FeB-type hafnium monosilicide; revPBE; volume 17.4 Å³/atom; vs experiment: volume 16.97 Å³/atom (diffraction)
CdIn2S4 (Fd-3m); revPBE+D3; volume 22.8 Å³/atom; vs experiment: volume 22.48 Å³/atom (diffraction)
Laves phase Bi2Rb; PBE0; volume 37.2 Å³/atom
tetragonal holmium orthophosphate (#141); PBE0; volume 11.8 Å³/atom; vs experiment: volume 11.86 Å³/atom (diffraction)
D023 hafnium trialuminide; r2SCAN-L; volume 16.8 Å³/atom
chalcopyrite silver gallium telluride; r2SCANh; volume 30.6 Å³/atom; vs experiment: volume 29.51 Å³/atom (diffraction)
half-Heusler MnNiSb (F-43m); MS2; volume 16.7 Å³/atom; vs experiment: volume 17.29 Å³/atom (diffraction)
tetragonal SnFeRh2 (#139); LDA; volume 14.2 Å³/atom
AuI (P42/ncm); r2SCAN+D4; volume 32.8 Å³/atom; vs experiment: volume 32.48 Å³/atom (diffraction)
monoclinic erbium(III) chloride (#12); optB86b-vdW; volume 29.1 Å³/atom
Ti4O7 (P-1); HSE06+D3; volume 10.4 Å³/atom; vs experiment: volume 10.59 Å³/atom (diffraction)
CsCl-type AlPd; HSEsol; volume 13.9 Å³/atom
monoclinic CDP (#11); r2SCAN0; volume 14.4 Å³/atom; vs experiment: volume 14.67 Å³/atom (diffraction)
orthorhombic thallium tetrathiophosphate (#62); PBEsol; volume 26.0 Å³/atom; vs experiment: volume 26.53 Å³/atom (diffraction)
cubic dysprosium arsenide (#225); PBE; volume 24.6 Å³/atom; vs experiment: volume 24.14 Å³/atom (diffraction)
cubic lutetium dihydride; HSE06; volume 10.6 Å³/atom; vs experiment: volume 10.62 Å³/atom (diffraction)